Calculated properties

Task: estimate the r²SCAN+rVV10 result for orthorhombic Zn2AuSbO6 (Pbam).
Answer: mean atomic volume 12 Å3/atom

Task: estimate the r2SCAN result for rhombohedral CaTi5Ag (R3m).
Answer: mean atomic volume 20 Å3/atom

As measured, SiO2 (P3221) has a volume of 12.55 Å³/atom (diffraction).
Task: estimate the r2SCAN result for low quartz (SiO2).
Answer: mean atomic volume 13 Å3/atom

Q: What does r2SCAN give for DyMn2Si2 (I4/mmm)?
A: The mean atomic volume is 16 Å3/atom.

Q: What does r2SCAN give for rhombohedral LiBiO3 (R-3)?
A: The mean atomic volume is 12 Å3/atom.

Q: What does r2SCAN give for triclinic Ga2SiO3 (P1)?
A: The mean atomic volume is 14 Å3/atom.

Q: What does r²SCAN+rVV10 give for Pt3InAs5 (R3m)?
A: The mean atomic volume is 20 Å3/atom.

Task: estimate the r2SCAN result for orthorhombic Hf2B (Pmn21).
Answer: mean atomic volume 16 Å3/atom

Task: estimate the r2SCAN result for monoclinic Ge2WO5 (Cc).
Answer: mean atomic volume 16 Å3/atom

Task: estimate the r²SCAN+rVV10 result for tetragonal NiAuTe (P4/nmm).
Answer: mean atomic volume 21 Å3/atom

Task: estimate the r²SCAN+rVV10 result for orthorhombic CuInAsO5 (Pbam).
Answer: mean atomic volume 11 Å3/atom

Task: estimate the r2SCAN result for Ca2CoSn5 (I-42d).
Answer: mean atomic volume 27 Å3/atom